DFT results

According to Stillinger-Weber (force field), Cd3SeTe2 (space group I-4m2) has an elastic constant C44 of 26.68 GPa, a Poisson's ratio (Hill average) of 0.287, a longitudinal speed of sound in a polycrystal of 3.611 km/s, a transverse speed of sound in a polycrystal of 1.972 km/s and an elastic Debye temperature of 206.7 K.
At the PET-OMat-S (machine-learned potential) level, Ge3C (space group R3m, No. 160) shows an elastic constant C44 of 48.50 GPa, a Poisson's ratio (Hill average) of 0.262, a Vickers hardness (empirical estimate) of 6.974 GPa, a longitudinal speed of sound in a polycrystal of 5.144 km/s, a transverse speed of sound in a polycrystal of 2.921 km/s and an elastic Debye temperature of 371.5 K.
According to WC, rock-salt InAs (space group Fm-3m) has an elastic constant C44 of 17.64 GPa, a Poisson's ratio (Hill average) of 0.321, a longitudinal speed of sound in a polycrystal of 4.002 km/s, a transverse speed of sound in a polycrystal of 2.055 km/s and an elastic Debye temperature of 242.1 K. When InAs (F-43m) is measured, the Poisson's ratio is 0.3, the longitudinal speed of sound is 4.28 km/s and the transverse speed of sound is 2.35 km/s. When InAs (cubic, F-43m) is measured, the Debye temperature is 248 K (300 K).
At the MACE-MPA-0 (machine-learned potential) level, HfTa3Al2C2 (space group P3m1, No. 156) shows an elastic constant C44 of 117.5 GPa, a Poisson's ratio (Hill average) of 0.253, a longitudinal speed of sound in a polycrystal of 5.465 km/s, a transverse speed of sound in a polycrystal of 3.142 km/s and an elastic Debye temperature of 422.0 K.
According to DFT (PBEsol), Pd (space group Fm-3m) has an elastic constant C44 of 75.98 GPa, a Poisson's ratio (Hill average) of 0.380, a longitudinal speed of sound in a polycrystal of 4.752 km/s, a transverse speed of sound in a polycrystal of 2.090 km/s and an elastic Debye temperature of 287.8 K. Experiment gives it a C44 of 72 GPa (single crystal), a Poisson's ratio of 0.39 (fcc), a longitudinal speed of sound of 4.599 km/s (298 K, quasi-isotropic), a transverse speed of sound of 1900 m/s, or 1.9 km/s (fcc) and a Debye temperature of 270 K (fcc).
According to PET-OMAD-S (machine-learned potential), Sn2GeSeTe2 (space group P-3m1, No. 164) has an elastic constant C44 of 44.47 GPa, a Poisson's ratio (Hill average) of 0.280, a longitudinal speed of sound in a polycrystal of 3.512 km/s, a transverse speed of sound in a polycrystal of 1.940 km/s and an elastic Debye temperature of 213.0 K.
At the Stillinger-Weber (force field) level, Zn3HgSTe3 (space group P3m1, No. 156) shows an elastic constant C44 of 20.37 GPa.
According to PET-MAD-S 1.6 (machine-learned potential), BeHgZn6S8 (space group P3m1) has an elastic constant C44 of 27.44 GPa, a Poisson's ratio (Hill average) of 0.312, a longitudinal speed of sound in a polycrystal of 5.056 km/s, a transverse speed of sound in a polycrystal of 2.643 km/s and an elastic Debye temperature of 326.1 K.
At the PET-MAD-S 1.6 (machine-learned potential) level, Pb3Sn2S2Se3 (space group R-3m, No. 166) shows an elastic constant C44 of 38.51 GPa, a Poisson's ratio (Hill average) of 0.291, a longitudinal speed of sound in a polycrystal of 3.461 km/s, a transverse speed of sound in a polycrystal of 1.879 km/s and an elastic Debye temperature of 206.5 K.
According to PET-OMat-S (machine-learned potential), InGaBi2 (space group P-4m2, No. 115) has an elastic constant C44 of 19.07 GPa.
According to PBEsol+D3(BJ), MgSnN2 (space group P3m1, No. 156) has an elastic constant C44 of 46.89 GPa.
According to WC, Mo has an elastic constant C44 of 106.6 GPa, a Poisson's ratio (Hill average) of 0.304, a longitudinal speed of sound in a polycrystal of 6.538 km/s, a transverse speed of sound in a polycrystal of 3.470 km/s and an elastic Debye temperature of 464.2 K. When it is measured, the C44 is 108.9 GPa (298 K, ultrasonic pulse superposition), the Poisson's ratio is 0.307, the longitudinal speed of sound is 6250 m/s (bcc), the transverse speed of sound is 3350 m/s (298 K) and the Debye temperature is 380 K (bcc, 298 K).
According to MACE-MPA-0 (machine-learned potential), Pd2CoNi (space group P3m1) has an elastic constant C44 of 50.69 GPa, a Poisson's ratio (Hill average) of 0.336, a longitudinal speed of sound in a polycrystal of 4.903 km/s, a transverse speed of sound in a polycrystal of 2.436 km/s and an elastic Debye temperature of 342.6 K.
At the PET-OMAD-S (machine-learned potential) level, Tl6Sb5Bi (space group P-4m2) shows an elastic constant C44 of 20.52 GPa.
According to DFT (PBE), InGaPSb (space group R3m, No. 160) (remark: doubtful) has an elastic constant C44 of 25.62 GPa, a Poisson's ratio (Hill average) of 0.263, a Vickers hardness (empirical estimate) of 4.351 GPa, a longitudinal speed of sound in a polycrystal of 4.245 km/s, a transverse speed of sound in a polycrystal of 2.406 km/s and an elastic Debye temperature of 261.9 K.
At the PET-MAD-S 1.6 (machine-learned potential) level, ZrGe2N4 (space group R3m, No. 160) shows an elastic constant C44 of 88.64 GPa, a Poisson's ratio (Hill average) of 0.312, a longitudinal speed of sound in a polycrystal of 7.133 km/s, a transverse speed of sound in a polycrystal of 3.730 km/s and an elastic Debye temperature of 554.2 K.
According to PET-OMAD-S (machine-learned potential), hexagonal K3As has an elastic constant C44 of 5.09 GPa, a Poisson's ratio (Hill average) of 0.289, a longitudinal speed of sound in a polycrystal of 3.179 km/s, a transverse speed of sound in a polycrystal of 1.730 km/s and an elastic Debye temperature of 173.3 K.
According to EAM (force field), Co2Ni2Cu4Al7 (space group P3m1, No. 156) has an elastic constant C44 of 26.39 GPa, a Poisson's ratio (Hill average) of 0.393, a longitudinal speed of sound in a polycrystal of 5.122 km/s, a transverse speed of sound in a polycrystal of 2.147 km/s and an elastic Debye temperature of 292.4 K.
At the PET-OMat-S+D3(BJ) (machine-learned potential) level, InS (space group P63/mmc) shows an elastic constant C44 of 10.82 GPa and a Poisson's ratio (Hill average) of 0.259.
At the PET-MAD-S 1.6 (machine-learned potential) level, Cd2Ag3In3 (space group P-6m2, No. 187) shows an elastic constant C44 of 19.32 GPa.
According to EAM (force field), CoAuCu (space group P3m1, No. 156) has an elastic constant C44 of 36.88 GPa and a highest zone-centre vibration of the computed cell of 241.7 cm⁻¹.
According to PBE+D3(BJ), In3GaTe2Se2 (space group P3m1, No. 156) (remark: doubtful) has an elastic constant C44 of 8.39 GPa and a Poisson's ratio (Hill average) of 0.277.
At the PET-OMAD-S+D3(BJ) (machine-learned potential) level, MoSSe (space group P-3m1, No. 164) shows an elastic constant C44 of 23.58 GPa and a Poisson's ratio (Hill average) of 0.253.
At the SevenNet-0+D3(BJ) (machine-learned potential) level, BiSc3O6 (space group R3) shows an elastic constant C44 of 61.75 GPa, a Poisson's ratio (Hill average) of 0.319, a longitudinal speed of sound in a polycrystal of 6.226 km/s, a transverse speed of sound in a polycrystal of 3.213 km/s and an elastic Debye temperature of 460.0 K.
At the RPBE level, 4H-Ge (input structure in space group P63/mmc) (remark: doubtful) shows an elastic constant C44 of 34.41 GPa, a Poisson's ratio (Hill average) of 0.200, a Vickers hardness (empirical estimate) of 6.132 GPa, a longitudinal speed of sound in a polycrystal of 4.692 km/s, a transverse speed of sound in a polycrystal of 2.873 km/s and an elastic Debye temperature of 325.1 K. Measurements on Ge (Fd-3m) find a Poisson's ratio of 0.28, a Knoop hardness of 750 kgf/mm² (25 g load, orientation-dependent), a longitudinal speed of sound of 5.5 km/s (single crystal), a transverse speed of sound of 3.26 km/s and a Debye temperature of 374 K.
At the PET-OMat-S+D3(BJ) (machine-learned potential) level, Mg2AsCl (space group R3m, No. 160) shows an elastic constant C44 of 10.98 GPa and a Poisson's ratio (Hill average) of 0.364.
According to DFT (r2SCAN), B2 RuAl has an elastic constant C44 of 137.6 GPa, a Poisson's ratio (Hill average) of 0.275, a longitudinal speed of sound in a polycrystal of 6.914 km/s, a transverse speed of sound in a polycrystal of 3.850 km/s and an elastic Debye temperature of 538.7 K. In the lab, it shows a Poisson's ratio of 0.28 (polycrystal, experimental column of Table 8).
According to DFT (LDA), LiPd (space group Pm-3m) (on the lattice of MgPd) has an elastic constant C44 of 31.09 GPa and a Poisson's ratio (Hill average) of 0.266.
At the PET-OMAD-S (machine-learned potential) level, PbSi4C5 (space group P3m1, No. 156) shows an elastic constant C44 of 98.61 GPa.
According to DFT (PBEsol), InGa4Sb5 (space group I-4, No. 82) has an elastic constant C44 of 35.64 GPa, a Poisson's ratio (Hill average) of 0.260, a Vickers hardness (empirical estimate) of 4.241 GPa, a longitudinal speed of sound in a polycrystal of 3.934 km/s, a transverse speed of sound in a polycrystal of 2.239 km/s and an elastic Debye temperature of 239.2 K.
According to MACE-MPA-0 (machine-learned potential), Cs2AuAsI6 (space group P4/mmm, No. 123) has an elastic constant C44 of 5.04 GPa, a Poisson's ratio (Hill average) of 0.276, a longitudinal speed of sound in a polycrystal of 2.324 km/s, a transverse speed of sound in a polycrystal of 1.293 km/s and an elastic Debye temperature of 122.6 K.
According to PET-OMAD-S (machine-learned potential), AlN has an elastic constant C44 of 104.1 GPa, a Poisson's ratio (Hill average) of 0.248, a Vickers hardness (empirical estimate) of 17.68 GPa, a longitudinal speed of sound in a polycrystal of 10.36 km/s, a transverse speed of sound in a polycrystal of 6.000 km/s and an elastic Debye temperature of 906.4 K. Experimentally, AlN (P63mc) has a C44 of 118 GPa (hexagonal, single crystal, 298 K), a Poisson's ratio of 0.25 (ceramic, 298 K), a Vickers hardness of 12 GPa (ceramic, hot-pressed), a longitudinal speed of sound of 10500 m/s (ceramic), a transverse speed of sound of 6.27 km/s (ceramic, density 3.23 g/cm3) and a Debye temperature of 950 K (hexagonal, from elastic constants, from polycrystalline elastic constants).